Task: estimate the PBEsol result for BeO (P42/mnm) (-1% uniaxial strain along [110]).
Answer: volume per atom 7.1 A^3/atom
As measured, unstrained BeO (P42/mnm) has a volume of 6.97 Å³/atom (diffraction).

Task: estimate the r2SCAN result for In2BP3 (I-4m2) (remark: without LO-TO splitting).
Answer: highest phonon wavenumber at q = 0 (without LO–TO splitting) 614 cm⁻¹

Task: estimate the PET-OMat-S (machine-learned potential) result for Al5N2P2As (R3m) (uniaxially strained by -3% along [1-100]).
Answer: volume per atom 16.6 A^3/atom

Task: estimate the PET-OMAD-S (machine-learned potential) result for SrMg2AuGa (I4mm).
Answer: formation energy from the elements -0.47 eV atom⁻¹